DFT results

Q: What does DFT-PBEsol give for Ru3CoNiCu5 intermetallic (space group P4mm) (at 8 GPa)?
A: The magnetic moment per atom is 0.20 Bohr magnetons per atom.

Task: estimate the BLYP result for V2Ti2O7 (vanadium titanium oxide) (space group Fd-3m).
Answer: magnetic moment per atom 0.36 Bohr magnetons per atom

Task: estimate the DFT (LDA) result for HfZrMoO6 (space group Cm).
Answer: magnetic moment per atom 0.21 Bohr magnetons per atom

Q: What does HISS give for InFeGaF6 (indium iron gallium fluoride) (space group C2) (spins up-down-up-down)?
A: The magnetic moment per atom is 0.00 Bohr magnetons per atom.

Task: estimate the DFT-r2SCAN result for Ba2PbMnO6 (barium lead manganese oxide) (space group P-3m1) (spins up-up-down).
Answer: magnetic moment per atom 0.10 Bohr magnetons per atom

Q: What does DFT (LDA) give for TiFe2In (space group P4/mmm) (spins parallel)?
A: The magnetic moment per atom is 0.19 Bohr magnetons per atom.

Task: estimate the r2SCAN+rVV10 result for NiGeO3 (space group R-3) (R-3 order with 25% unlike pairs).
Answer: magnetic moment per atom 0.40 Bohr magnetons per atom

Q: What does DFT-r2SCAN give for Ti2FeCo2 intermetallic (space group Immm) (remark: doubtful)?
A: The magnetic moment per atom is 0.55 Bohr magnetons per atom.

Task: estimate the DFT-PBEsol result for Fe6CN2 (space group P-31m) (at 20 GPa) (remark: doubtful).
Answer: magnetic moment per atom 0.67 Bohr magnetons per atom

Task: estimate the DFT-r2SCAN result for L10 NiPt (-1.2% biaxial strain in the (100) plane).
Answer: magnetic moment per atom 0.63 Bohr magnetons per atom
Experiment gives unstrained NiPt (disordered, Fm-3m) a saturation moment per atom of 0.25 μB (disordered, vibrating sample magnetometer).

Task: estimate the DFT-r2SCAN result for hexagonal Gd2O3 (space group P-3m1) (+1.6% biaxial strain in the (11-20) plane).
Answer: magnetic moment per atom 2.80 Bohr magnetons per atom

Q: What does PBEsol+SOC give for Mn3Ge (manganese germanide) (space group Pm-3m) (+4.5% shear strain between [001] and [110])?
A: The magnetic moment per atom is 1.25 Bohr magnetons per atom.
As measured, unstrained Mn3Ge (D0_22, I4/mmm) has a saturation moment per atom of 0.23 μB (298 K, composition Mn3.4Ge).

Task: estimate the DFT-PBEsol result for Ru4Rh3Co intermetallic (space group Pm) (+0.8% biaxial strain in the (001) plane).
Answer: magnetic moment per atom 0.21 Bohr magnetons per atom

Task: estimate the DFT-r2SCAN result for MnB2 (manganese boride) (space group P6/mmm) (+2.4% uniaxial strain along [0001], other dimensions held).
Answer: magnetic moment per atom 0.00 Bohr magnetons per atom
Measurements on unstrained MnB2 (P6/mmm) find a saturation moment per atom of 0.19 μB (per Mn atom, corrected for Mn3B4 impurity).

Task: estimate the PBEsol+SOC result for L21 TaCo2Al (-0.5% biaxial strain in the (001) plane) (remark: doubtful: the smearing may have much effect on the result).
Answer: magnetic moment per atom 0.48 Bohr magnetons per atom
Experimentally, unstrained TaCo2Al (Fm-3m) has a saturation moment per atom of 0.375 μB.

Task: estimate the DFT-r2SCAN result for Fe6PtPd intermetallic (space group Fm-3m).
Answer: magnetic moment per atom 2.33 Bohr magnetons per atom

Q: What does TM give for ScMn2Al5 (space group I4/mmm)?
A: The magnetic moment per atom is 0.00 Bohr magnetons per atom.

Q: What does MS-PBEl give for V6AlGa (space group P-4m2)?
A: The magnetic moment per atom is 0.31 Bohr magnetons per atom.

Task: estimate the DFT-PBEsol result for Mo3Co3Ag intermetallic (space group R3m) (at 8 GPa).
Answer: magnetic moment per atom 0.24 Bohr magnetons per atom

Q: What does DFT-PBEsol give for UNi2P2 (space group P4/nmm) (remark: doubtful)?
A: The magnetic moment per atom is 0.40 Bohr magnetons per atom.

Q: What does DFT (LDA) give for L12 AlCo3?
A: The magnetic moment per atom is 0.86 Bohr magnetons per atom.

Q: What does HISS give for TaNb2Cr2N5 (tantalum niobium chromium nitride) (space group Imm2) (at 5 GPa)?
A: The magnetic moment per atom is 0.48 Bohr magnetons per atom.

Q: What does DFT-PBEsol give for Mn2Co3Ni5 intermetallic (space group P4/mmm)?
A: The magnetic moment per atom is 1.12 Bohr magnetons per atom.

Task: estimate the DFT-HSE06 result for Cs2RhCl2Br4 (space group I4/mmm).
Answer: magnetic moment per atom 0.11 Bohr magnetons per atom